Simulation summary

SnZrCl6 (space group R-3), +0.8% uniaxial strain along [0001] / DD-r²SCANH / computed energy gap 4.1 eV
tetragonal Ba₂OTe (space group P4/nmm) / r2SCAN / length of lattice vector a 5.072 angstrom / c lattice constant 10.06 angstrom / crystallographic density Dx 5.367 g/cc / ⟨dNN⟩ 2.795 angstrom [expt.: a = 5.034, c = 9.944 Å (single crystal, 200 K, single-crystal X-ray diffraction)]
Nb2CoSi2 (space group Immm) / r2SCAN / total EPC strength λ 0.354 / average distance an electron travels between collisions at 300 K 4.898 nm
CsTaOBrCl3 (space group P1) / rVV10 (remark: without LO-TO splitting) / highest-frequency Γ mode without LO–TO splitting 563 cm⁻¹
tetragonal Al₂GaPtCa (space group I4mm) / HSE06 / bulk modulus 84 GPa
tetragonal Cu₄RhPtMg₂ (space group I4/mmm) / PBEsol+DMFT / max. long-lived d moment (PM state) 0.054 μ_B / instantaneous d-shell moment (maximum over sites) 0.998 μ_B / quasiparticle mass renormalization 1.049
rhombohedral AlB₄N₃P₂ (space group R3m), -1% biaxial strain parallel to (0001) / r2SCAN / lowest q = 0 optical phonon frequency ν_opt (minus sign if imaginary) 162.5 cm⁻¹
NaLiTa2S4 (space group P-3m1) / PBEsol / computed smallest valence-to-conduction band gap at the same k-point 1.506 eV
tetragonal TiWSi₄ (space group P4/nmm) / r2SCAN / intrinsic resistivity at 300 K 33 uOhm cm
orthorhombic BaFBr (space group Pnma) / r2SCAN / crystallographic density Dx 4.147 g/cc / ⟨dNN⟩ 2.806 angstrom / length of lattice vector a 7.614 angstrom / b lattice parameter 4.548 angstrom / c lattice constant 10.93 angstrom / average distance from the F site to its 3 nearest neighbors 2.556 angstrom [expt.: BaFBr (P4/nmm): density = 4.96 g/cm³ (291 K)]
trigonal Al₂Co₂Si (space group P3̄m1), uniaxially strained by +2% along [0001], zero transverse strain / HSE06 (remark: without LO-TO splitting) / highest-frequency Γ mode without LO–TO splitting 384 cm⁻¹
monoclinic Al₄N₂PSb (space group Pm), uniaxial strain ε = +1.5% along [001] / r2SCAN / DOS near EF (about ±0.2 eV) 0.108 states/eV per atom / strain energy Es 1.458 meV atom⁻¹ / uniaxial tensile stress (negative in compression) 1.938 GPa
hexagonal CuCaSb (space group P6₃/mmc) / HISS (remark: doubtful) / computed energy gap 0.6 eV
tetragonal Sc₂CuAuTe₄ (space group I4̄2m) / PBEsol / ΔEf -0.5 eV atom⁻¹
BaRh2GaAs (space group I4mm), +1% biaxial strain in the (100) plane, other dimensions held / r2SCAN / DOS near EF (about ±0.2 eV) 0.269 states/eV per atom / strain energy Es 2.064 meV atom⁻¹ / mean biaxial stress (tension positive) 1.503 GPa
trigonal Cd₂RaAs₂ (space group P3̄m1) / HISS / computed energy gap 0.9 eV
tetragonal InCuSiS₄ (space group I4̄), +0.5% biaxial strain parallel to (001) / vdW-DF-cx / strain energy Es 0.129 meV atom⁻¹ / mean biaxial stress (tension positive) 0.192 GPa
orthorhombic Ni₈Co₂FeMn (space group Fmm2) / PBEsol / DOS near EF (about ±0.4 eV) 1.280 states/eV per atom / spin polarization near EF -34.89 % / G_VRH 107.2 GPa / VRH Young's modulus 275.2 GPa / highest Gamma-point phonon wavenumber of the calculated cell 318.7 cm⁻¹ / highest spin moment of any atom 2.729 μ_B
rhombohedral GaZn₃Ni₃ (space group R3̄m) / PBEsol / single-crystal elastic constant C44 43.34 GPa / νH 0.348 / aggregate compressional wave velocity VP 5.104 km/s / polycrystalline transverse sound velocity 2.466 km/s / Debye temperature (elastic) 352.6 K
tetragonal lithium zinc orthophosphate (space group I4̄), uniaxial strain ε = -0.5% along [100] / r²SCAN+D3(BJ)-ATM / computed energy gap 4.9 eV
triclinic PtMnO₄ (space group P1̄) / PBE0 / magnetization M 0.0 Bohr magnetons per atom
cubic ReO3 (space group Pm-3m), at 6 GPa / PBEsol / DOS near EF (about ±0.2 eV) 0.206 states/eV per atom / Fermi velocity averaged over the Fermi surface 9.164 10⁵ m/s / direction-averaged Drude plasma frequency 5.947 eV / orientationally averaged ρλ figure of merit 12.73 10⁻¹⁶ Ω m² [expt.: ReO3 (Pm-3m) at ambient pressure: plasma energy = 5.5 eV]
cubic ordered Sr₀.₅Ca₀.₅Au (space group Fm3̄m) / r²SCAN+SOC / average volume per atom 25 Å3/atom
monoclinic Pb₅Te₃SSe (space group Cm) / SevenNet-0 (machine-learned potential) (remark: without LO-TO splitting) / highest-frequency Γ mode without LO–TO splitting 153 cm⁻¹
monoclinic In₂Cu₂MgS₅ (space group Cm) / r2SCAN / lowest q = 0 optical phonon frequency ν_opt (minus sign if imaginary) 47.51 cm⁻¹
rhombohedral ZnBe₃S₃Te (space group R3m) / PBEsol / Debye temperature (elastic) 452.2 K
monoclinic Nb₃Li₂NaO₆ (space group Cm) / PBEsol (remark: doubtful) / electron band mass 1.35 mₑ
tetragonal CuLuOTe (space group P4/nmm) / r²SCAN+D3(BJ)-ATM / electron band mass 1.01 mₑ
Hf2P2TeSe (space group Imm2) / LDA / computed energy gap 0.0 eV
orthorhombic dimagnesium silicate (space group Cmc2₁), +1.2% biaxial strain parallel to (001) / r²SCAN+D3(BJ) / mean clamped-ion dielectric constant 3.100 / mean long-wavelength refractive index 1.761 [expt.: unstrained Mg2SiO4 (forsterite): refractive index = 1.67 (at 589 nm, single value for birefringent crystal)]
Mg2Zn3Se4Te (space group R3m) / HSE06 / computed energy gap 1.5 eV
orthorhombic Pd₅Mg (space group Cmmm), +1.2% biaxial strain parallel to (001) / r2SCAN / length of lattice vector a 3.906 angstrom / b lattice parameter 12.01 angstrom / c lattice constant 3.876 angstrom / crystallographic density Dx 10.16 g/cc / ⟨dNN⟩ 2.751 angstrom / minimum distance from Pd to its nearest neighbors 2.751 angstrom